| Compound | Symmetry | System | Functional | Remark | Result | observed |
|---|---|---|---|---|---|---|
| indium sulfide | Cc, #9 | -3% uniaxial strain along [010] | PBEsol+D3 | - | directionally averaged hole effective mass (harmonic mean) 1.118 m0 | - |
| Ba2BiTaO6 | C2/m, #12 | - | DFT (r2SCAN) | - | total energy with respect to the Pmm2 structure -133.1 meV per atom | - |
| Co2PtNi | Pmmm, #47 | - | DFT (r2SCAN) | - | mean density of states in a window of roughly ±0.2 eV centred on EF 0.791 states/eV per atom; mean carrier speed at the Fermi energy 3.437 10⁵ m/s; spin polarization ratio near the Fermi energy -63.01 %; polycrystalline shear modulus in the Voigt-Reuss-Hill approximation 94.95 GPa; E_VRH 249.7 GPa; largest local magnetic moment (spin contribution) 2.089 μB | - |
| Au2ZnIn3 | Pn-3m, #224 | - | DFT (r2SCAN) | - | heat of formation -0.25 eV atom⁻¹ | - |
| MoCoSi | F-43m, #216 | - | WC | - | calculated band gap 0.00 eV | - |
| K2MnFeC6N6 | Fm-3m, #225 | - | DFT (r2SCAN) | - | density ρ 2.010 g/cm^3; average nearest-neighbor distance 1.595 Å; unit cell dimension a 10.45 Å; ⟨d⟩ from the K site to its 24 NNs 3.743 Å | - |
| Sc2Co3In | P63/mmc | - | DFT (LDA) | doubtful: it includes the strain energy of another functional's geometry | heat of formation -0.24 eV atom⁻¹ | - |
| C30H16N9 | P-1, #2 | at 1 GPa | DFT (r2SCAN) | - | magnetic moment per atom 0.02 μ_B/atom | - |
| OII-hafnium oxide | - | +3% biaxial strain in the (001) plane | DFT (PBEsol) | - | electron effective mass m* 0.82 m0 | - |
| SrSnZr2O6 | R3, #146 | - | hybrid DFT (HSE06) | - | calculated min. direct gap 4.194 eV; directionally averaged hole effective mass (harmonic mean) 1.116 m0 | - |
| LaTaN2O | Fmmm, #69 | - | hybrid DFT (HSE06) | - | calculated min. direct gap 1.658 eV | LaTaN2O (alloy, Imma): band gap 2.0 eV (optical measurement) |
| ZrGa12 | Fm-3m, #225 | - | DFT (LDA) | - | heat of formation 0.30 eV atom⁻¹ | - |